Computed values

tetragonal AlTa<sub>2</sub> (101) surface (I4/mcm), d<sub>slab</sub> = 5.9 Å; DFT-HSE06; calculated band gap: 0.00 eV [observed: bulk AlTa2 (P42/mnm): band gap = 0 eV (metallic, no gap)]
orthorhombic Pt<sub>2</sub>B (010) surface (Pnnm), d<sub>slab</sub> = 8.4 Å; DFT-PBEsol; work function: 5.13 eV
Rb2CdSe2O6 (R-3m), Sb substituting for Se, 1 in 6; r²SCAN+rVV10; calculated largest energy gap near the Fermi level: 3.030 eV; calculated occupied-unoccupied gap: 1.109 eV [observed: undoped Rb2CdSe2O6 (R-3m): band gap = 4.75 eV (powder, UV-vis diffuse reflectance)]
cubic PdRb<sub>2</sub>F<sub>6</sub> (111) surface (Fm-3m), d<sub>slab</sub> = 19.8 Å; sX-LDA; calculated band gap: 5.22 eV
tetragonal NiNb<sub>8</sub> (100) surface (I4/mmm), d<sub>slab</sub> = 9.6 Å; HISS; calculated band gap: 0.00 eV
monoclinic Al<sub>3</sub>Zn (010) surface (C2/m), d<sub>slab</sub> = 5.6 Å; DFT-r2SCAN; D(E) averaged from about 0.2 eV below to about 0.2 eV above E<sub>F</sub>: 0.431 states/eV per atom
hexagonal AlAuV<sub>4</sub>C<sub>2</sub> (11-20) surface (P-6m2), d<sub>slab</sub> = 7.2 Å; DFT-HSE06; D(E) averaged from about 0.2 eV below to about 0.2 eV above E<sub>F</sub>: 0.463 states/eV per atom
tetragonal GaCoRhNb (I-4m2), neutral gallium vacancy (V<sub>Ga</sub>), periodic cell with 32 atoms; DFT-HSE06; D(E) averaged from about 0.4 eV below to about 0.4 eV above E<sub>F</sub>: 0.293 states/eV per atom
tetragonal Al<sub>4</sub>Ga<sub>2</sub>PdLa (P4/mmm); DFT-HSE06; D(E) averaged from about 0.4 eV below to about 0.4 eV above E<sub>F</sub>: 0.179 states/eV per atom
orthorhombic CdSnSrSb<sub>2</sub> (Cmc2<sub>1</sub>); DFT-PBEsol; formation enthalpy: -0.43 eV per atom
tetragonal ordered PbSe<sub>0.8</sub>Te<sub>0.2</sub> (110) surface (I4/mmm), d<sub>slab</sub> = 12.4 Å; DFT-PBEsol; electron affinity: 3.67 eV
Ag3PS4 (Pmn21); DFT-r2SCAN; formation enthalpy: -0.28 eV per atom
tetragonal Ag<sub>8</sub>Ni (110) surface (I4/mmm), d<sub>slab</sub> = 18.0 Å; DFT-r2SCAN; average nearest-neighbor distance: 2.788 Å; film thickness (nucleus to nucleus): 16.07 Å; shortest nearest-neighbor distance: 2.764 Å
orthorhombic Sn<sub>4</sub>CaSe<sub>6</sub> (100) surface (Cmm2), d<sub>slab</sub> = 8.7 Å; DFT-r2SCAN; D(E) averaged from about 0.2 eV below to about 0.2 eV above E<sub>F</sub>: 0.362 states/eV per atom
InGa6As7 (I-4m2), Sb substituting for As (site 4 of 4), 1 in 35; DFT-r2SCAN; cell parameter a: 4.054 Å; cell length c: 40.33 Å; ⟨d⟩ from the doped site to its 4 NNs: 2.670 Å; change in average atomic volume: 0.685 %
monoclinic yttrium disilicate (Y<sub>2</sub>Si<sub>2</sub>O<sub>7</sub>) (P2<sub>1</sub>/m), selenium-for-oxygen substitution (Se<sub>O</sub>) (site 5 of 5), sublattice concentration 1/28; DFT-PBEsol (remark: doubtful: the cell isn't fully relaxed); calculated largest energy gap near the Fermi level: 4.358 eV; calculated occupied-unoccupied gap: 4.358 eV
hexagonal Nb<sub>4</sub>B<sub>2</sub>SnS (11-20) surface (P-6m2), d<sub>slab</sub> = 8.2 Å; DFT-HSE06 (remark: doubtful: it includes the strain energy of another functional's geometry); surface formation energy: 2.63 J/m^2
TiCoPt2Al2 (Pm); DFT-PBEsol; D(E) averaged from about 0.4 eV below to about 0.4 eV above E<sub>F</sub>: 0.684 states/eV per atom
wurtzite-stannite copper zinc germanium sulfide; DFT-r2SCAN; lowest photon energy hν with α ≥ 10 μm⁻¹: 2.282 eV; optical reflectance for 589 nm light: 26.54 %; real refractive index (589 nm): 3.079; 589 nm extinction coefficient: 0.357; real refractive index (193 nm): 2.484; 193 nm extinction coefficient: 1.646 [observed: Cu2ZnGeS4 (I-4): refractive index = 2.65 (at 886 nm, variable-angle spectroscopic ellipsometry)]
AlPtCa, (10-10)-oriented film, ~12 Å thick, indexed on the ordered crystal's axes, outermost Ca replaced by Sr; DFT-PBEsol (remark: doubtful); D(E) averaged from about 0.2 eV below to about 0.2 eV above E<sub>F</sub>: 0.536 states/eV per atom
rhombohedral ZrHf<sub>5</sub>N<sub>6</sub> (R32); r²SCAN+SOC; D(E) averaged from about 0.4 eV below to about 0.4 eV above E<sub>F</sub>: 0.238 states/eV per atom
tetragonal ordered Mg<sub>2.5</sub>Cd<sub>0.5</sub>Y<sub>4</sub>Ag (I4/mmm); SG4 (remark: doubtful: it includes the strain energy of another functional's geometry); formation enthalpy: -0.18 eV per atom
monoclinic Al<sub>3</sub>In<sub>3</sub>P<sub>5</sub>Sb (Pm), magnesium-for-indium substitution (Mg<sub>In</sub>) (next to 3 P and 1 Sb), sublattice concentration 1/6; PET-MAD-S 1.6 (machine-learned potential); substitutional energy: -0.29 eV
Zn<sub>4</sub>Ag<sub>3</sub>Pt, (110)-oriented film, about 8 Å thick, with copper in place of the outermost silver; DFT-PBEsol; D(E) averaged from about 0.2 eV below to about 0.2 eV above E<sub>F</sub>: 0.311 states/eV per atom
Ti2RuCoSi2 (Pmn21), (100) surface, 5.7 Å film; DFT-HSE06; work function: 4.58 eV
Al3GaSb2As2 (Amm2); mBJ; electron band mass: 0.17 m0
triclinic GaPSSe<sub>3</sub> (P1), chlorine-for-sulfur substitution (Cl<sub>S</sub>), sublattice concentration 1/6; DFT-HSE06; calculated largest energy gap near the Fermi level: 1.209 eV; calculated occupied-unoccupied gap: 1.209 eV; net μ<sub>spin</sub> per cell: 1 μ_B; maximum local spin moment: 0.261 μ_B
Ba2LaRuO6 (R-3), Ti substituting for La, 1 in 4; AM05 (remark: not the ground state; doubtful: it includes the strain energy of another functional's geometry); substitutional energy: 0.22 eV
Nb6Mo5Pt (C2/m), neutral Nb-on-Mo antisite (site 3 of 3), 24-atom cell, from the pure elements; PET-OMAD-S (machine-learned potential); defect formation energy: 0.17 eV
Hf2V2C3 (C2/m), (001) surface, 5.0 Å film; DFT-HSE06 (remark: doubtful: it includes the strain energy of another functional's geometry); surface formation energy: 2.62 J/m^2
monoclinic RuTi<sub>3</sub>Zr<sub>2</sub>N<sub>6</sub> (010) surface (C2/m), d<sub>slab</sub> = 13.8 Å; vdW-DF-C09; D(E) averaged from about 0.2 eV below to about 0.2 eV above E<sub>F</sub>: 0.681 states/eV per atom
trigonal SnCuHf (P31m), gold-for-copper substitution (Au<sub>Cu</sub>), sublattice concentration 1/9; DFT-PBEsol; substitutional energy: -0.09 eV